[r²SCAN] monoclinic BiCr2Te4 (P2/m): highest magnetic moment on any atom = 3.71 μ_B, μ_0M_s = 0.39 T, Fermi-level spin polarization magnitude = 100 %, energy by which FM order is favored over the best competing order = 90 meV per magnetic atom
[r2SCAN with independent particles and HSE06's gap, at long wavelengths] cubic BaSbO3 (Fm-3m), gap: HSE06, wavelength: 589, thickness: 500: static refractive index in the independent-particle approximation = 2.36, independent-particle birefringence Δn in the long-wavelength limit = 0.000
[r²SCAN] monoclinic Na3AsF6 (C2/m): enthalpy of formation = -2.66 eV/atom
[HSE] hexagonal NiO (P6_3/mmc): enthalpy of formation = -1.40 eV/atom; vs lab value: NiO (NaCl type, Fm-3m): formation enthalpy = -58.4 kcal/mol (298 K)
[GGA-PBE] vacancy-ordered double perovskite Cs2PtI6: volume = 45.3 Å³ per atom; vs lab value: volume = 40.73 Å³/atom (diffraction)
[r2SCAN+rVV10] tetragonal Rb2GeTe5 (I4/mcm): bulk elastic modulus = 20 GPa
[scattering in proportion to the density of states in r2SCAN with spin-orbit coupling] tetragonal KAgTe (P4/nmm), temperature: 300, doping: 20: Seebeck coefficient α with DOS-proportional scattering at an n-type carrier density of 10²⁰ cm⁻³ and 300 K = -9 μV K⁻¹, p-type Seebeck coefficient S (10²⁰ cm⁻³, 300 K, DOS-proportional scattering) = 72 μV K⁻¹
[r2SCAN+U] CuCo4O5 (C2/m): mass per unit volume = 6.49 g/cm3, energy relative to competing phases = 45 meV per atom